Calculated properties

compound & space group & system & functional & volume [Å³/atom] & experiment \\
\hline
Ag2In2SiSe6 & Cc & - & r2SCAN+rVV10 & 25.7 & - \\
Y5Pb3 & P63/mcm & - & r2SCAN+rVV10 & 29.0 & - \\
Ba15CaO4F24 & Cm & - & PBE0 & 21.1 & - \\
Cu2BaAs2 & I4/mmm, #139 & - & r2SCAN & 20.8 & - \\
Ta2HfN4 & Cmcm, #63 & - & r2SCAN & 11.1 & - \\
Ba3P4 & Fdd2, #43 & - & r2SCAN+rVV10 & 29.8 & volume 29.74 Å³/atom (diffraction) \\
Mg40Sr8Ge16B & Fmmm, #69 & nonmagnetic calculation & r2SCAN & 23.3 & - \\
Hg3SbO7B & Pna21, #33 & - & r2SCAN & 14.8 & - \\
ordered CuIn0.5Al0.5SeS & P1, #1 & - & r2SCANh & 21.3 & - \\
ZnSb2Te4 & R-3m, #166 & - & r2SCAN+rVV10 & 30.0 & - \\
Tl2ZnCl8 & C2/m & - & r2SCAN+rVV10 & 25.9 & - \\
Cd8Be7CaGe16P32 & I-4, #82 & nonmagnetic calculation & r2SCANh & 20.3 & - \\
Nb2N & Pnma, #62 & nonmagnetic calculation & r2SCAN & 13.5 & - \\
Rb3As & P63/mmc & - & optB86b-vdW & 41.9 & - \\
Nd2Si2O7 & P21/c & - & r2SCAN & 12.4 & Nd2Si2O7 (P212121): volume 13.84 Å³/atom (diffraction) \\
Te2O5 & P21, #4 & - & r2SCAN & 14.2 & volume 13.85 Å³/atom (diffraction) \\